{"compound": "Ru2Cu3Al5", "space_group": "C2/m", "method": "BLYP", "DOS near EF (about ±0.4 eV) [states/eV per atom]": 0.329}
{"compound": "CsRbMg2Cl6", "space_group": "P-6m2", "method": "r²SCAN", "CBM effective mass [m_e]": 0.40}
{"compound": "(010) CoFe surface", "space_group": "Cmmm, #65", "system": "t_film = 12.1 Å", "method": "PBE", "mean nearest-neighbor separation [angstrom]": 2.429, "distance between the top and bottom atomic planes of the slab [angstrom]": 10.20, "smallest interatomic separation [angstrom]": 2.382}
{"compound": "(100) rutile GeO2 surface", "system": "t_film = 13.3 Å", "method": "rSCAN", "electron affinity (EA) [eV]": 6.27}
{"compound": "Nb2SeS3Br4", "space_group": "Cm, #8", "system": "2D form, 1 ML", "method": "PBE+D3(BJ)", "electron affinity (EA) [eV]": 4.17}
{"compound": "SbAs", "space_group": "R3m, #160", "method": "MACE-MPA-0 (machine-learned potential)", "remark": "doubtful: it relaxed to a cell whose proportions differ from the given one's by over 8%", "average volume per atom [Å³/atom]": 27.3, "experiment": "SbAs (R-3m): volume = 25.35 Å³/atom (diffraction)"}
{"compound": "Ta2N", "space_group": "I41/amd", "method": "PBEsol", "average volume per atom [Å³/atom]": 12.9}
{"compound": "(010) PdAuSn8 surface", "space_group": "C222, #21", "system": "t_film = 11.6 Å", "method": "PBEsol", "γ_surf [J/m^2]": 0.46}
{"compound": "(11-20) Al2PAs surface", "space_group": "R3m, #160", "system": "t_film = 9.9 Å", "method": "PBEsol", "γ_surf [J/m^2]": 0.88}
{"compound": "rocksalt AlAs", "space_group": "Fm-3m, #225", "method": "PBEsol", "B0 [GPa]": 89, "experiment": "AlAs (F-43m): bulk modulus = 77.2 GPa"}
{"compound": "Si2CGe", "space_group": "Pmm2, #25", "method": "PBE", "DOS near EF (about ±0.4 eV) [states/eV per atom]": 0.128}
{"compound": "MnSiN2", "space_group": "Pna2_1, #33", "system": "Sb_Si center, substitution level 1/8", "method": "PBE0", "calculated E_LUMO − E_HOMO [eV]": 1.720, "net spin magnetic moment per cell [μB]": 1, "maximum local spin moment [μB]": 4.026}
{"compound": "SiSn", "space_group": "P-6m2", "method": "r²SCAN", "lattice parameter a [angstrom]": 4.232, "lattice parameter c [angstrom]": 6.994}
{"compound": "WMoSe3Te", "space_group": "Pmn2_1, #31", "system": "2D form, 1 ML", "method": "rev-vdW-DF2", "remark": "doubtful: it includes the strain energy of another functional's geometry", "formation energy [eV atom⁻¹]": -0.41}
{"compound": "(110) GdO surface", "space_group": "F-43m, #216", "system": "t_film = 5.7 Å", "method": "PBE", "remark": "not the ground state", "magnetic moment per atom [μB per atom]": 3.56}
{"compound": "Cu4OSe", "space_group": "P-43m", "system": "Bi substituting for Se, 1 in 4", "method": "revPBE+D3(BJ)", "remark": "doubtful: it includes the strain energy of another functional's geometry", "energy of substitution [eV]": 1.65}
{"compound": "ZrSi2", "space_group": "Cmcm", "system": "neutral Si vacancy (next to 4 Si and 4 Zr), 30-atom cell, Si-rich", "method": "WC", "remark": "doubtful: it includes the strain energy of another functional's geometry", "formation energy [eV]": 1.98}
{"compound": "(010) Ga2AlN3 surface", "space_group": "Immm, #71", "system": "t_film = 8.3 Å", "method": "PBEsol", "calculated bandgap [eV]": 0.91, "experiment": "Ga2AlN3 (alloy, P63mc): band gap = 4.09 eV (film, photoluminescence peak)"}
{"compound": "Y2Sc3AlN6", "space_group": "C2/m", "system": "neutral N vacancy (site 1 of 2), 36-atom cell, from the pure elements", "method": "MACE-MPA-0+D3(BJ) (machine-learned potential)", "formation energy [eV]": 3.00}
{"compound": "Sc3In2N5", "space_group": "Immm", "system": "(010) surface, 9.1 Å film", "method": "PBEsol", "γ_surf [J/m^2]": 1.07}
{"compound": "(110) CsCl-type ScAg surface", "system": "t_film = 7.2 Å", "method": "PW91", "remark": "doubtful: it includes the strain energy of another functional's geometry", "γ_surf [J/m^2]": 1.14}
{"compound": "LaMnAs", "system": "(100) slab, ca. 8 Å thick, in the ordered crystal's own setting, outermost La sites occupied by Pr", "method": "PBEsol", "electron work function [eV]": 2.90}
{"compound": "GeSi4C", "space_group": "Cm", "system": "(010) surface, 3.6 Å film", "method": "LDA", "remark": "doubtful: it includes the strain energy of another functional's geometry", "γ_surf [J/m^2]": 1.13}
{"compound": "ThSc", "space_group": "P4/mmm, #123", "method": "PET-MAD-S 1.6 (machine-learned potential)", "average volume per atom [Å³/atom]": 28.6}